Calculated properties

crystal & space group & system & method & remark & result & lab value \\
\hline
RuSi$_2$ & Fm$\bar{3}$m & - & PET-OMat-S (machine-learned potential) & - & lowest optical phonon frequency at Γ (imaginary shown as negative) 270.8 1/cm & - \\
ordered Sn$_{0.125}$Si$_{0.875}$C & Cm & (001) in-plane biaxial strain of +0.5% & PBEsol & - & cell volume per atom 11.0 Å³ per atom & - \\
wurtzite indium phosphide & - & - & LDA & - & cell volume per atom 24.7 Å³ per atom & InP (F-43m): volume 25.41 Å³/atom (diffraction) \\
Mg$_2$AsTe$_2$ & P6$_3$/mmc & under an applied pressure of 1.5 GPa & PBEsol & - & lattice constant a 3.922 Å; cell length c 17.89 Å; theoretical density 5.279 g cm⁻³; average nearest-neighbor distance ⟨d$_{NN}$⟩ 2.800 Å; shortest bond length from As to its first coordination sphere 2.712 Å; longest As–neighbour distance in the first coordination sphere 2.712 Å & - \\
WSeTe & - & ultrathin sheet, ε$_{biax}$ = +4.8% in plane & rev-vdW-DF2 & - & elastic strain energy 55.71 meV/atom; avg. in-plane σ$_{2D}$ (tension > 0) 4.991 N/m & - \\
lithium gallium selenide (LiGaSe$_2$) & P$\bar{4}$m2 & 67% unlike-species pairs, Pm ordering & revPBE+D3(BJ) & - & calculated band gap 1.46 eV & LiGaSe2 (Pna21): band gap 3.65 eV (single crystal, 298 K) \\
InAlNSb & P3m1 & - & PBEsol & without LO-TO splitting & highest optical phonon frequency at Γ 664 1/cm & - \\
ordered RbTa$_{0.5}$Nb$_{0.5}$O$_3$ & Fm$\bar{3}$m & - & r2SCAN & - & cell volume per atom 13.2 Å³ per atom & - \\
ordered PbZr$_{0.5}$Ti$_{0.5}$O$_3$ & P4mm & - & LDA & - & cell volume per atom 13.0 Å³ per atom & - \\
Te & P3121 & - & RPBE & - & K$_0$ 20 GPa & bulk modulus 23 GPa (measurement temperature between 1 and 300 K) \\
Au3CuSn4 & P2/m & -1% uniaxial strain along [001] & r2SCAN & - & lattice constant a 5.471 Å; b lattice parameter 4.359 Å; cell length c 7.344 Å; theoretical density 10.71 g cm⁻³; average nearest-neighbor distance ⟨d$_{NN}$⟩ 2.745 Å; shortest bond length from Sn to its first coordination sphere 2.753 Å & - \\
Ta$_2$VC$_3$ & P$\bar{3}$m1 & - & r2SCAN & - & cell volume per atom 10.5 Å³ per atom & - \\
Li8GeO6 & P63cm & - & PBEsol & - & calculated band gap 3.89 eV & - \\
rock-salt titanium nitride & Fm$\bar{3}$m & - & r2SCAN & - & cell volume per atom 9.5 Å³ per atom & volume 9.51 Å³/atom (diffraction) \\
MoCrO$_6$ & Amm2 & +1.5% biaxial strain in (001), no Poisson relaxation & LAK & - & m$_e$* 0.96 mₑ & - \\
Pt6GeSi2 & P-6 & -1% uniaxial strain along [0001] & r2SCAN & - & average Poisson strain 0.371 % & - \\